Compound; Symmetry; Case; Functional; Remark; Result; experimental value
ordered PtSn0.5Si0.5; Pmc21; -; GGA-PBE; -; "volumetric mass density 12.29 g/cm3; ⟨d_NN⟩ 2.449 Å; lattice constant a 3.810 Å; length of lattice vector b 6.488 Å; unit cell dimension c 5.870 Å; average nearest-neighbor distance at the 8-coordinate Sn site 2.877 Å"; -
ordered AlSeCl0.5Br0.5; Pmm2; -; PBEsol+D3(BJ); -; compression modulus 39 GPa; -
TiS2; P63/mmc; -1.5% axial strain in the [0001] direction; LDA; -; calculated energy band gap 0.00 eV; unstrained TiS2 (P-3m1): band gap = 0.2 eV (approximate, degenerate semiconductor)
GeSi2N4; P21/m; +2.4% axial strain in the [001] direction; PBE0@PBE; -; calculated smallest valence-to-conduction band gap at the same k-point 5.624 eV; -
YSc4N5; I4/mmm; -; GGA-PBEsol; -; volume 11.9 Å³/atom; -
Ge2SbGaTe5; P3m1; pressurized to 4 GPa; rev-vdW-DF2; -; volume change -7.500 %; -
CdI2; -; 2D form; GGA-PBEsol; without LO-TO splitting; maximum zone-center phonon frequency (no LO-TO splitting) 148 cm^-1; -
AlB5N5P; P3m1; pressurized to 8 GPa; r2SCAN+D3(BJ); -; volume 8.6 Å³/atom; -
ordered Ta0.5Nb0.5P; P-6; -; PET-OMat-S (machine-learned potential); -; "Voigt–Reuss–Hill shear modulus 27.33 GPa; Hill-averaged Young's modulus 77.01 GPa; second-order elastic constant C11 162.5 GPa; second-order elastic constant C12 146.8 GPa; second-order elastic constant C13 110.8 GPa; second-order elastic constant C33 203.8 GPa"; -
Sc5InN6; Cmmm; -2% biaxial strain in the (001) plane; GGA-PBEsol; -; calculated smallest valence-to-conduction band gap at the same k-point 0.354 eV; -
NiAs-type TiAs; -; relaxed from the NiAs structure type; PET-OMat-S (machine-learned potential); -; "Voigt–Reuss–Hill shear modulus 53.65 GPa; Hill-averaged Young's modulus 138.8 GPa; second-order elastic constant C11 157.4 GPa; second-order elastic constant C12 61.40 GPa; second-order elastic constant C13 108.3 GPa; second-order elastic constant C33 161.0 GPa"; -
BiScSTe2; -; sheet, +1% biaxial strain in its plane; HSE; doubtful; ionization potential 6.39 eV; -
ordered SnS0.5Se0.5; -; 2D form, keeping the Pb2SSe lattice; GGA-PBEsol; doubtful: the k-points may have missed a band edge, or a crossing of bands; calculated energy band gap 1.05 eV; -
ZnSiH6; Imma; -; PET-OMat-S (machine-learned potential); -; "Voigt–Reuss–Hill shear modulus 16.47 GPa; Hill-averaged Young's modulus 40.47 GPa; polycrystalline Poisson's ratio ν (Hill average) 0.228; longitudinal sound velocity v_l (polycrystalline) 5.225 km/s; shear sound speed (polycrystalline) 3.101 km/s; Debye temperature derived from elastic moduli 445.9 K"; -
LiFe6Ga4; R-3m; -1.5% biaxial strain in the (0001) plane; GGA-PBE; -; net spin moment 1.07 μB/atom; -
GaP; -; -; LDA; -; volume 19.6 Å³/atom; volume = 20.24 Å³/atom (diffraction)